DFT results

With r2SCAN+D3(BJ), we obtain for the magnesium zinc oxide MgZnO₂ [P6̄m2] an orientationally averaged effective hole mass (harmonic average) of 1.020 m0.
With DFT (r2SCAN), we obtain for PtRu3 [Pmmm] a mean atomic volume of 13.9 Å^3/atom.
Calculations on Tl₂Bi₂Te₃Se [Cm] with DFT-PBEsol yield a theoretical band gap Eg of 0.20 eV.
With vdW-DF-C09, we obtain for lanthanum scandium oxide [P6̄m2] an E_form of -3.40 eV/atom.
With DFT-PBE, we obtain for B2 SbIn a mean atomic volume of 27.6 Å^3/atom. Measurements on SbIn (F-43m) find a volume of 33.98 Å³/atom (diffraction).
With DFT-PBEsol, we obtain for AlB2-type molybdenum diboride an average DOS within approximately ±0.2 eV of the Fermi level of 0.484 states/eV per atom, a mean magnitude of the group velocity on the Fermi surface of 6.536 10⁵ m/s, a shear modulus (VRH average) of 169.5 GPa, a Young's modulus E in the Hill approximation of 432.4 GPa, a second-order elastic constant C11 of 609.8 GPa and a second-order elastic constant C12 of 142.2 GPa. Measurements on MoB2 (phase not stated) find a Young's modulus of 569 GPa.
Calculations on the magnesium nitride Mg₃N [P6₃22] with DFT-PBEsol yield an average DOS within approximately ±0.2 eV of the Fermi level of 0.414 states/eV per atom.
Calculations on cuprite dicopper oxide (-1% equibiaxial strain in (001)) with DFT-PBEsol (remark: without LO-TO splitting) yield a maximum zone-center phonon frequency (no LO-TO splitting) of 664 1/cm. As measured, unstrained Cu2O (Pn-3m) has a highest zone-centre phonon of 79 meV (Γ4- (Γ15-) mode).